1. rhombohedral yttrium orthoaluminate (YAlO₃) (#167): DFT-r2SCAN slope of E_g versus pressure 7.3 meV/GPa, computed derivative of the band gap with respect to ln V -1.54 eV, computed direct-gap volume deformation potential a_V -1.60 eV, bulk modulus (K) 210 GPa [experimental value: YAlO3 (Pnma): bulk modulus 204 GPa (room-temperature measured value quoted from Poirier)]
2. Y8GaGe3Te4 (R-3m): r2SCAN+rVV10 number of electrons in occupied 5p states per Te atom 4.6, occupied Te 5p band center relative to the Fermi level -3.44 eV
3. triclinic Mg₃Ag₆Al₂ (#2): DFT-r2SCAN ρλ product along the least favorable axis 19.3 ×10⁻¹⁶ Ω m²
4. Mn2Zr3Se8 (C2/m): r2SCAN+rVV10 average Mn Bader charge 1.19 e, average Zr Bader charge 2.04 e, average Se Bader charge -1.06 e
5. orthorhombic TiCuZnGa (#47): DFT-r2SCAN CIE L* 70, CIE 1976 a* coordinate 1, CIELAB b* (+ yellow, − blue) 3, colour coordinate C* (CIELAB) 3
6. monoclinic La₃Ru₂Zn₄ (#12): DFT-r2SCAN ΔH_f -0.3 eV per atom
7. hexagonal Sc₆CrBi₂ (#189): DFT-r2SCAN volume dependence of the magnetic moment, ∂ln m/∂ln V 0.78, bulk modulus (K) 63.8 GPa
8. monoclinic LuYSi₂O₇ (#5): DFT-r2SCAN electron DOS effective mass 0.52 m0, N_c at 300 K 9.5e+18 cm⁻³, energy separation to the next conduction band 1.07 eV, hole effective mass 3.3 m0, DOS effective mass m*_DOS (holes) 4.0 m0, effective density of states for holes at T = 300 K 2e+20 cm⁻³
9. orthorhombic V₁₂FeSi₃ (#47): DFT-r2SCAN average V Bader charge 0.49 e, average Fe Bader charge -1.40 e, average Si Bader charge -1.48 e
10. orthorhombic Sr₄Cu₃Al (#25): DFT-r2SCAN interband part of Im ε(ω) at a photon energy of 3 eV 4.7, interband part of Im ε(ω) at a photon energy of 5 eV 2.7
11. monoclinic silver tetrafluoroaurate (AgAuF₄) (#15): r2SCAN+rVV10 elastic constant C46 4.4 GPa
12. monoclinic Pb₄TiO₆ (#9): DFT-r2SCAN elastic constant C46 1.0 GPa
13. KBCl4 (P21/m): r2SCAN+rVV10 slope of E_g versus pressure 176 meV/GPa, computed derivative of the band gap with respect to ln V -2.13 eV, computed direct-gap volume deformation potential a_V 0.99 eV, bulk modulus (K) 12.1 GPa
14. hexagonal bismuth oxide (Bi₂O₃) (#186): DFT-HSE06 computed bandgap 2.5 eV [experimental value: Bi2O3 (phase not stated): band gap 2.8 eV (300 K, direct)]
15. tetragonal Sr₂Rh₄IrSb₃ (#115): DFT-r2SCAN DOS at the Fermi level 0.54 per eV per atom
16. RbMoO(PO4)Cl (P4/nmm): DFT-HSE06 computed smallest direct band-gap energy E_g,dir 2.85 eV
17. tetragonal MoPt₁₄Zn (#123): DFT-r2SCAN Fermi-level density of states g(E_F) in the presence of SOC 1.01 per eV per atom
18. Cu3P11 (Cm): DFT-r2SCAN electron effective mass 0.64 m0
19. monoclinic V₄W₅Mo₄ (#12): DFT-r2SCAN absorption cross section per particle volume (C_abs/V) for a small sphere immersed in water, 400 to 700 nm 10 μm²/μm³, absorption cross section per particle volume (C_abs/V) for a small sphere immersed in water, 700 to 1350 nm 4.0 μm²/μm³
20. tetragonal NiNbO₄ (#109): r2SCAN+U basal-plane hole effective mass 2.0 m0, hole effective mass along the c axis 2.3 m0
21. monoclinic CrAm₂TaO₆ (#12): r2SCAN+U average Cr Bader charge 1.85 e, average Am Bader charge 1.68 e, average Ta Bader charge 2.84 e, average O Bader charge -1.34 e
22. tetragonal HfNi₅Ge (#123): DFT-r2SCAN DOS at the Fermi level 0.22 per eV per atom
23. Mn5Ru6Ga (Cmmm): DFT-r2SCAN (remark: metallic, and in good metals electrons carry most of the heat) Pugh's ratio B/G 1.82, speed of sound (longitudinal) 6.04 km/s, transverse sound velocity 3.40 km/s, Debye velocity 3.79 km/s, Debye temperature 475 K, amorphous limit of the lattice thermal conductivity 1.3 W/m·K
24. monoclinic ScP₅ (#11): DFT-r2SCAN Pugh's ratio B/G 1.37, speed of sound (longitudinal) 6.96 km/s, transverse sound velocity 4.23 km/s, Debye velocity 4.67 km/s, Debye temperature 524 K, amorphous limit of the lattice thermal conductivity 1.2 W/m·K
25. Zr4InSi (P4/mcc): DFT-r2SCAN CIE L* 77, CIE 1976 a* coordinate 0.00, CIELAB b* (+ yellow, − blue) 7, colour coordinate C* (CIELAB) 7
26. triclinic C₁₄H₁₃CoNO₇ (#2): r2SCAN+rVV10 electron effective mass 3.20 m0
27. LaHfNbO6 (P-31c): DFT-r2SCAN avg. Bader vol. (La) 19.4 Å^3, avg. Bader vol. (Hf) 10.0 Å^3, avg. Bader vol. (Nb) 8.9 Å^3, avg. Bader vol. (O) 15.1 Å^3
28. tetragonal La₂Pt₃AgGa₄ (#115): DFT-r2SCAN Fermi-level density of states g(E_F) in the presence of SOC 0.60 per eV per atom
29. orthorhombic Y₅GeSe₄ (#71): DFT-r2SCAN number of electrons in occupied 4d states per Y atom 2.1, number of electrons in occupied 4s states per Ge atom 1.3, occupied Ge 4s band center relative to the Fermi level -8.61 eV, number of electrons in occupied 4p states per Ge atom 3.3, occupied Ge 4p band center relative to the Fermi level -2.13 eV, number of electrons in occupied 4p states per Se atom 4.6
30. orthorhombic Y₆RuS₄ (#63): DFT-r2SCAN avg. Bader vol. (Y) 17.0 Å^3, avg. Bader vol. (Ru) 40.2 Å^3, avg. Bader vol. (S) 26.9 Å^3
31. rhombohedral Sr₂Pd₅Au₁₂ (#166): DFT-r2SCAN Drude plasma energy ħΩ_p 4.21 eV, root mean square (RMS) electron velocity on the Fermi surface 6.41 ×10⁵ m/s, product of resistivity and mean free path 18.9 ×10⁻¹⁶ Ω m², lowest plasma frequency ω_p 3.80 eV, maximum plasma frequency 4.93 eV, figure of merit ρλ along the optimal transport axis 14.2 ×10⁻¹⁶ Ω m²
32. triclinic C₂₄H₂₈B₂N₁₆O₂Sr (#2): r2SCAN+rVV10 E(VB) − E(VB−1) 0.04 eV